Task: estimate the GGA-PBEsol result for tetragonal Ba<sub>2</sub>TaSnO<sub>6</sub> (P4/mmm, no. 123) ((100) biaxial strain, ε = -1.2%).
Answer: atomic volume 14.2 Å^3/atom

Q: What does GGA-PBEsol give for cubic zirconium diselenide (ZrSe<sub>2</sub>) (Fm-3m, no. 225)?
A: The formation energy from the elements is -1.05 eV per atom.

Task: estimate the GGA-PBEsol result for tetragonal Ca<sub>2</sub>Cd<sub>3</sub>As<sub>3</sub> (P4mm, no. 99) (remark: doubtful).
Answer: mean density of states in a window of roughly ±0.2 eV centred on E<sub>F</sub> 0.359 states/eV per atom

Task: estimate the rigid-ion Morse (force field) result for orthorhombic zinc metatitanate (ZnTiO<sub>3</sub>) (Pna2<sub>1</sub>, no. 33) ((001) biaxial strain, ε = +3%) (remark: doubtful).
Answer: atomic volume 10.4 Å^3/atom

Task: estimate the DFT-LDA result for TiCuSb (P63/mmc).
Answer: theoretical band gap E<sub>g</sub> 0.00 eV

Task: estimate the GGA-PBE result for IrO2 (P42/mnm).
Answer: lattice parameter a 4.540 angstrom, cell length c 3.190 angstrom, D<sub>calc</sub> 11.32 g/cm^3, mean nearest-neighbour distance 1.981 angstrom, d<sub>min</sub>(O–first shell) 1.981 angstrom and distance from O to its farthest first-shell neighbor 2.014 angstrom
Experimentally, it has a = 4.49, c = 3.14 Å (rutile) and a density of 11.655 g/cm³.

Q: What does PBE+D3(BJ) give for rock-salt InAs (Fm-3m) (remark: without LO-TO splitting)?
A: The ω<sub>max</sub>(Γ) is 123 1/cm.
Experiment gives InAs (F-43m) a highest zone-centre phonon of 216.3 cm⁻¹ (Raman line scan).

Q: What does GGA-PBE give for hexagonal ScH<sub>2</sub>Cl (P6/mmm, no. 191) (remark: without LO-TO splitting)?
A: The ω<sub>max</sub>(Γ) is 1309 1/cm.

Task: estimate the GGA-PBE result for Mg14SiSb (Amm2).
Answer: D<sub>calc</sub> 2.278 g/cm^3, mean nearest-neighbour distance 3.090 angstrom, lattice parameter a 10.18 angstrom, b-axis length 6.426 angstrom, cell length c 10.93 angstrom and average Sb-site bond length (12 nearest neighbors) 3.156 angstrom

Q: What does optB88-vdW give for ZrTi4Nb3N8 (R3m) (at 10 GPa)?
A: The mean density of states in a window of roughly ±0.4 eV centred on E<sub>F</sub> is 0.379 states/eV per atom.

Q: What does GGA-PBE give for KBiTe2 (R-3m) (remark: doubtful)?
A: The average electronic part of the relative permittivity is 11.51 and the long-wavelength index of refraction (isotropic average) is 3.393.

Q: What does PBE+D3(BJ) give for hexagonal ordered InSe<sub>0.5</sub>S<sub>0.5</sub> (P-6m2, no. 187)?
A: The electron effective mass m* is 0.10 m₀.

Task: estimate the GGA-PBE result for a sheet of InSe (+4.8% biaxial strain in its plane).
Answer: E<sub>strain</sub> 27.59 meV atom⁻¹ and mean normal membrane stress (tension positive) 2.508 N/m

Q: What does GFN1-xTB (tight binding) give for tetragonal ordered Si<sub>0.5</sub>Ge<sub>0.25</sub>Sn<sub>0.25</sub> (P-4m2, no. 115) (+1.6% strain along the [110] axis, no transverse cell relaxation)?
A: The E<sub>strain</sub> is 2.025 meV atom⁻¹ and the applied uniaxial stress (σ > 0 for tension) is 1.641 GPa.

Task: estimate the PET-MAD-S 1.6 (machine-learned potential) result for W2MoN3 (P3m1).
Answer: atomic volume 11.8 Å^3/atom

Q: What does GFN1-xTB (tight binding) give for cubic boron phosphide (+3% (001) biaxial strain, out-of-plane dimension fixed) (remark: without LO-TO splitting)?
A: The ω<sub>max</sub>(Γ) is 737 1/cm.
Experiment gives unstrained BP (zinc blende, F-43m) a highest zone-centre phonon of 794 cm⁻¹ (300 K, Raman scattering).